{"formula": "Co7Al", "sg": "Im-3m", "case": "compare: mixture", "xc": "DFT (LDA)", "V_0 (LDA) [A^3/atom]": 10.38, "LDA-calculated formation enthalpy ΔH_f at 0 K [eV atom⁻¹]": -0.030, "largest magnetic moment on any atom from DFT-LDA [Bohr magnetons]": 1.62}
{"formula": "CaBe2P2", "sg": "P-3m1", "case": "compare: elements", "xc": "DFT (LDA)", "V_0 (LDA) [A^3/atom]": 15.15, "LDA-calculated formation enthalpy ΔH_f at 0 K [eV atom⁻¹]": -0.797}
{"formula": "Ce2Fe6Be11", "sg": "R-3m", "case": "compare: mixture", "xc": "DFT (LDA)", "V_0 (LDA) [A^3/atom]": 10.05, "LDA-calculated formation enthalpy ΔH_f at 0 K [eV atom⁻¹]": -0.075, "largest magnetic moment on any atom from DFT-LDA [Bohr magnetons]": 0.00}
{"formula": "Sc2CrN3", "sg": "P-3m1", "case": "compare: elements", "xc": "DFT (LDA)", "V_0 (LDA) [A^3/atom]": 9.77, "LDA-calculated formation enthalpy ΔH_f at 0 K [eV atom⁻¹]": -1.789, "largest magnetic moment on any atom from DFT-LDA [Bohr magnetons]": 1.78}
{"formula": "Ba2CaRuSb3", "sg": "P21/m", "case": "compare: mixture", "xc": "DFT (LDA)", "V_0 (LDA) [A^3/atom]": 31.88, "LDA-calculated formation enthalpy ΔH_f at 0 K [eV atom⁻¹]": -0.795}
{"formula": "bridgmanite (MgSiO3)", "sg": "Pnma", "case": "compare: structure", "xc": "DFT (LDA)", "V_0 (LDA) [A^3/atom]": 7.95, "LDA-calculated formation enthalpy ΔH_f at 0 K [eV atom⁻¹]": -3.055, "experimental value": "volume = 8.14 Å³/atom (298 K, diffraction), formation enthalpy = -1457 kJ/mol (Mg-perovskite, 298 K)"}
{"formula": "CuAuGa2Al2", "sg": "P4mm", "case": "compare: mixture", "xc": "DFT (LDA)", "V_0 (LDA) [A^3/atom]": 16.45, "LDA-calculated formation enthalpy ΔH_f at 0 K [eV atom⁻¹]": -0.271}
{"formula": "Ba3CS", "sg": "P-1", "case": "compare: mixture", "xc": "DFT (LDA)", "V_0 (LDA) [A^3/atom]": 35.94, "LDA-calculated formation enthalpy ΔH_f at 0 K [eV atom⁻¹]": -0.820, "largest magnetic moment on any atom from DFT-LDA [Bohr magnetons]": 0.00}
{"formula": "CoPd3Ge2", "sg": "P-62m", "case": "compare: mixture", "xc": "DFT (LDA)", "V_0 (LDA) [A^3/atom]": 13.57, "LDA-calculated formation enthalpy ΔH_f at 0 K [eV atom⁻¹]": -0.435, "largest magnetic moment on any atom from DFT-LDA [Bohr magnetons]": 0.00}
{"formula": "scandium monogermanide", "sg": "Cmcm", "case": "compare: elements", "xc": "DFT (LDA)", "V_0 (LDA) [A^3/atom]": 17.99, "LDA-calculated formation enthalpy ΔH_f at 0 K [eV atom⁻¹]": -0.942}
{"formula": "Th2TcCo3", "sg": "C2/m", "case": "compare: mixture", "xc": "DFT (LDA)", "V_0 (LDA) [A^3/atom]": 15.68, "LDA-calculated formation enthalpy ΔH_f at 0 K [eV atom⁻¹]": -0.185, "largest magnetic moment on any atom from DFT-LDA [Bohr magnetons]": 0.18}
{"formula": "CaCuBi", "sg": "P63/mmc", "case": "compare: mixture", "xc": "DFT (LDA)", "V_0 (LDA) [A^3/atom]": 22.95, "LDA-calculated formation enthalpy ΔH_f at 0 K [eV atom⁻¹]": -0.523}